Calculations on AtNiO6Tl (space group P312, No. 149) with r2SCAN+U yield a states at the Fermi level per eV per atom of its element (Tl 6s) of 0.015, a states at the Fermi level per eV per atom of its element (Tl 6p) of 0.005, a states at the Fermi level per eV per atom of its element (Ni 3d) of 0.26, a states at the Fermi level per eV per atom of its element (At 6p) of 0.003 and a states at the Fermi level per eV per atom of its element (O 2p) of 0.13.
With r2SCAN+U+rVV10, we obtain for Cl8K5Mn (space group Cmmm, No. 65) an energy above hull of 50 meV/atom and a density of 1.92 g/cm³.
Calculations on GeIrS3 (space group P21/m) with r2SCAN+rVV10 yield an elastic constant (C44) of 11.2 GPa, an elastic constant (C55) of 11.4 GPa, an elastic constant (C66) of 57.5 GPa, an elastic constant (C15) of -0.3 GPa, an elastic constant (C25) of 3.2 GPa and an elastic constant (C35) of 0.6 GPa.
Calculations on C7H5NO3S (space group P21/c, No. 14) with r2SCAN+rVV10 shifted to the HSE06 gap yield a refractive index at 589 nm (at 34° from a) of 1.64, a refractive index at 589 nm (along b) of 1.87 and a refractive index at 589 nm (at 47° from c) of 1.96.
Calculations on quaternary Heusler CoFeRuSi with DFT-r2SCAN yield a magnetisation of 1.22 T and a spin polarisation at Fermi level of 91 %. Experimentally, CoFeRuSi (F-43m) has a saturation moment per atom of 1.2 μB (5 K, isothermal magnetisation).
Calculations on Sr3Pd4As4 (space group Pmmm) with DFT-r2SCAN yield an interband ε2 (0.5 eV) of 35, an interband ε2 (0.75 eV) of 22, an interband ε2 (1 eV) of 17, an interband ε2 (1.25 eV) of 14, an interband ε2 (1.5 eV) of 11 and an interband ε2 (2 eV) of 10.
With DFT-HSE06, we obtain for MnO6PbTe (space group P312, No. 149) a computed band gap of 2.57 eV.
With r2SCAN+rVV10, we obtain for CaTe4Y3 (space group Cmmm, No. 65) a wavelength (dip in reflectance) of 530 nm and a reflectance (dip in reflectance) of 8 %.
Calculations on Au4Ca3In7 (space group C2/m, No. 12) with DFT-r2SCAN yield an elastic constant (C11) of 102 GPa, an elastic constant (C12) of 46.0 GPa, an elastic constant (C13) of 47.6 GPa, an elastic constant (C22) of 104 GPa, an elastic constant (C23) of 55.6 GPa and an elastic constant (C33) of 93.8 GPa.
Calculations on Nb2PtZr2 (space group I4/mmm, No. 139) with DFT-r2SCAN yield a mean Bader basin volume (Zr) of 15.2 Å³, a mean Bader basin volume (Nb) of 19.9 Å³ and a mean Bader basin volume (Pt) of 25.0 Å³.
With DFT-r2SCAN, we obtain for MoPt2Ti5 (space group I4/mmm, No. 139) a log moment slope with log volume of 2.30 and a hydrostatic bulk modulus of 171 GPa.
With DFT-r2SCAN, we obtain for AgCa8Rh2 (space group Cm, No. 8) an electrons per atom (filled shells, Rh 4d) of 9.1, a band centre from the Fermi level (filled shells, Rh 4d) of -1.83 eV, an electrons per atom (filled shells, Ag 4d) of 9.9 and a band centre from the Fermi level (filled shells, Ag 4d) of -4.88 eV.